Computed values

Q: What does PET-OMAD-S (machine-learned potential) give for NbWMo2 [F-43m, cubic]?
A: The arithmetic mean of the Voigt and Reuss shear moduli is 86.17 GPa, the Young's modulus E in the Hill approximation is 231.1 GPa, the c11 is 390.2 GPa, the c12 is 167.6 GPa, the c44 is 72.53 GPa and the polycrystalline Poisson's ratio ν (Hill average) is 0.341.

Task: estimate the DFT (r2SCAN) result for CaIn2Se4 [I422, tetragonal].
Answer: hole effective mass (harmonic mean over directions) 0.643 m_e

Q: What does PET-OMat-S (machine-learned potential) give for Pb2OSe [I-42d, tetragonal] (remark: doubtful: it relaxed to a cell whose proportions differ from the given one's by over 8%; without LO-TO splitting)?
A: The maximum zone-center phonon frequency (no LO-TO splitting) is 280 cm⁻¹.

Task: estimate the DFT (r2SCAN) result for In6NP5 [Pmm2].
Answer: unit-cell parameter a 4.066 Å, lattice parameter b 12.29 Å, unit cell dimension c 5.710 Å, mass density 4.989 g cm⁻³ and mean nearest-neighbour (NN) spacing 2.427 Å

Q: What does hybrid DFT (HSE06) give for CoAg3C6P6 [P-31m, trigonal]?
A: The theoretical band gap is 2.42 eV.

Task: estimate the HSE06+BSE result for CsBrF2 [R-3m, rhombohedral] (+1.5% isotropic strain within the (0001) plane).
Answer: exciton binding energy (lowest direct state) 3.133 eV and E_opt (first bright exciton) 3.554 eV

Task: estimate the DFT (PBEsol) result for Ca2Mg2Au4AlGa [C222] (-4.5% biaxial strain in the (010) plane, other dimensions held).
Answer: frequency of the lowest Γ-point optical mode (negative values denote imaginary frequencies) 17.72 cm⁻¹

Task: estimate the mBEEF result for RbMgBi [P4/nmm, tetragonal] (-0.75% isotropic strain within the (110) plane).
Answer: V/N 36.0 Å³/atom

Task: estimate the hybrid DFT (HSE06) result for ordered Sn2.5Si1.5C [R3m, rhombohedral].
Answer: ΔEf 0.87 eV/atom

Task: estimate the r2SCAN+rVV10 result for Cs2PbF6 [P-3m1, trigonal] (P = 1.5 GPa).
Answer: V/N 18.3 Å³/atom

Experiment gives TiO2 (P42/mnm) a highest zone-centre phonon of 826 cm⁻¹ (rutile, single crystal, B2g mode).
Task: estimate the DFT (LDA) result for rutile (TiO2) (remark: without LO-TO splitting).
Answer: maximum zone-center phonon frequency (no LO-TO splitting) 825 cm⁻¹

Q: What does vdW-DF3-opt2 give for Ti5Ni3 [P4/mmm, tetragonal]?
A: The density of electronic states g(E) within roughly 0.2 eV on either side of the Fermi level is 1.094 states/eV per atom.

Task: estimate the DFT (r2SCAN) result for Ir4P4TeSe3 [R3, rhombohedral] (in the Ir4As4TeSe3 lattice) (remark: without LO-TO splitting).
Answer: maximum zone-center phonon frequency (no LO-TO splitting) 388 cm⁻¹

Task: estimate the DFT (PBEsol) result for Ga2AlN2Sb [P3m1, trigonal].
Answer: ΔEf -0.44 eV/atom

Task: estimate the DFT (r2SCAN) result for Hf4AuGa [I422, tetragonal].
Answer: density of electronic states g(E) within roughly 0.2 eV on either side of the Fermi level 1.117 states/eV per atom, orientationally averaged unscreened plasma frequency 3.319 eV, free-carrier plasma energy in the ab plane 2.528 eV, Drude plasma frequency for light polarized along c 4.502 eV, product of resistivity and electron mean free path, averaged over directions 12.44 10⁻¹⁶ Ω m² and ρλ perpendicular to the c-axis 17.45 10⁻¹⁶ Ω m²

Task: estimate the r2SCAN+D3(BJ) result for Sn2TiS2Se4 [P-3m1, trigonal] (+1.5% isotropic strain within the (0001) plane).
Answer: frequency of the lowest Γ-point optical mode (negative values denote imaginary frequencies) -92.83 cm⁻¹

Task: estimate the DFT (r2SCAN) result for Ag2B2STe2Se [C2].
Answer: average of the 4 shortest interatomic distances from the Ag site 2.744 Å

Q: What does PET-MAD-S 1.6 (machine-learned potential) give for HfGaAl [Pmma, orthorhombic]?
A: The ΔEf is -0.41 eV/atom.

Task: estimate the vdW-DF3-opt1 result for InGa3P4 [P3m1].
Answer: V/N 21.5 Å³/atom

When C (phase not stated) at ambient pressure is measured, the band gap is 5.3 eV.
Q: What does optPBE-vdW give for rhombohedral graphite (C) [R-3m, rhombohedral] (P = 4.5 GPa)?
A: The theoretical band gap is 0.00 eV.

Q: What does DFT (PBEsol) give for ordered Nb0.125Ta0.875 [P4/mmm, tetragonal] (remark: without LO-TO splitting)?
A: The maximum zone-center phonon frequency (no LO-TO splitting) is 196 cm⁻¹.

Task: estimate the SevenNet-l3i5 (machine-learned potential) result for BaSrPdAg [Amm2, orthorhombic].
Answer: arithmetic mean of the Voigt and Reuss shear moduli 11.35 GPa, Young's modulus E in the Hill approximation 30.34 GPa, polycrystalline Poisson's ratio ν (Hill average) 0.337, longitudinal sound velocity vl (polycrystalline) 2.849 km s⁻¹, vt (polycrystal) 1.413 km s⁻¹ and elastic-constant Debye temperature TD 148.6 K

Q: What does PET-OMat-S (machine-learned potential) give for ordered Fe3Sn0.5Si0.5 [P4/mmm, tetragonal]?
A: The arithmetic mean of the Voigt and Reuss shear moduli is 60.33 GPa, the Young's modulus E in the Hill approximation is 159.3 GPa, the c11 is 266.7 GPa, the c12 is 51.40 GPa, the c13 is 135.3 GPa and the c33 is 158.4 GPa.

Task: estimate the rMGGAC result for LaBiFeAlO6 [R3, rhombohedral] (remark: not the ground state; doubtful).
Answer: conduction-band effective mass 1.57 m_e

Q: What does hybrid DFT (HSE06) give for CdBeZn2S4 [P3m1] (on the lattice of MgBeZn2S4)?
A: The theoretical direct gap Eg,dir is 3.092 eV.

Q: What does DFT (PBEsol) give for CuAu2 [C2/m, monoclinic]?
A: The theoretical band gap is 0.00 eV.

As measured, Zn0.40Cd0.60Te (alloy, F-43m) has a band gap of 1.84 eV (film, 4.5 K, exciton photoluminescence plus binding energy).
Q: What does PBE0 give for Cd3Zn2Te5 [I-4m2]?
A: The theoretical band gap is 2.27 eV.

Task: estimate the optB88-vdW+SOC result for Y3Fe2Mg [P4/mmm, tetragonal].
Answer: density of electronic states g(E) within roughly 0.2 eV on either side of the Fermi level 0.968 states/eV per atom and maximum local spin moment 0.001 μB

Q: What does PBEsol+D3(BJ) give for 2H delafossite AgAlO2 (+3% strain applied along the [0001] axis)?
A: The frequency of the lowest Γ-point optical mode (negative values denote imaginary frequencies) is 59.25 cm⁻¹, the average electronic part of the relative permittivity is 6.215, the isotropically averaged refractive index n(λ → ∞) is 2.493 and the Δn (ne − no) is -0.087.

Task: estimate the hybrid DFT (HSE06) result for TiTaNbRh [F-43m, cubic] (remark: doubtful: it includes the strain energy of another functional's geometry).
Answer: ΔEf -0.40 eV/atom

Q: What does DFT (LDA) give for K2AuSb [Cmcm, orthorhombic]?
A: The arithmetic mean of the Voigt and Reuss shear moduli is 9.91 GPa, the Young's modulus E in the Hill approximation is 26.03 GPa, the polycrystalline Poisson's ratio ν (Hill average) is 0.313, the longitudinal sound velocity vl (polycrystalline) is 2.602 km s⁻¹ and the vt (polycrystal) is 1.358 km s⁻¹.

Q: What does hybrid DFT (HSE06) give for MgZnSi2Sb3P [P1, triclinic] (-1.6% strain applied along the [001] axis)?
A: The longest center-to-vertex distance in the Si coordination polyhedron is 2.597 Å and the avg. transverse strain εT is 0.423 %.